Computed values

| compound | space group | system | measured | method | remark | result |
|---|---|---|---|---|---|---|
| PbSiGe₂ | #38 | -1.6% uniaxial strain along [100] | - | PBEsol | - | volume 26 Å^3/atom |
| Ni₂AuCuIn₈ | #89 | - | - | r2SCAN | - | density of states within about 0.4 eV of the Fermi energy 0.405 states/eV per atom; C11 123.7 GPa; C12 60.08 GPa; C13 65.10 GPa; C33 126.5 GPa |
| Ca₂LaYGa₄Si₄ | #12 | - | - | HSE06 | - | formation energy from the elements -0.6 eV atom⁻¹ |
| WC | #129 | +2.25% biaxial strain in the (100) plane | unstrained WC (P-6m2): band gap 0 eV (a metal, no gap) | HSE06 | - | computed electronic band gap 0.0 eV |
| C₆Al₂Cl₁₀N₂S₄ | #2 | at 1.5 GPa | - | HISS | doubtful | CBM effective mass 2.34 mₑ |
| SrLiTeF | P4/nmm | - | - | PBEsol+D3 | - | formation energy from the elements -2.4 eV atom⁻¹ |
| Ni₃Fe₄ | #139 | - | - | mBEEF | - | net magnetization 1.9 μB/atom |
| Hg2BeSeTe2 | P3m1 | - | - | PBEsol | doubtful: the cell is unstable against strain in DFT | K_0 46 GPa |
| Mn₂Fe₂PtNi₃ | #107 | - | - | PET-OMat-S (machine-learned potential) | - | arithmetic mean of the Voigt and Reuss shear moduli 66.73 GPa; E_VRH 172.4 GPa; C11 178.0 GPa; C12 82.47 GPa; C13 140.1 GPa; C33 239.8 GPa |
| Y₃PtAg₂ | #123 | - | - | r2SCAN | - | density of states within about 0.2 eV of the Fermi energy 0.702 states/eV per atom; arithmetic mean of the Voigt and Reuss shear moduli 33.64 GPa; E_VRH 88.98 GPa; C11 135.2 GPa; C12 59.02 GPa; C13 61.80 GPa |
| Sc₃O | #193 | - | - | TM | - | density of states within about 0.2 eV of the Fermi energy 0.974 states/eV per atom |
| InS | #58 | +4.5% shear strain between [010] and [001] | unstrained InS (orthorhombic, Pnnm): smallest direct gap 2.58 eV (single crystal, 10 K, optical absorption) | DD-r2SCANH | - | computed E_g^dir 2.699 eV |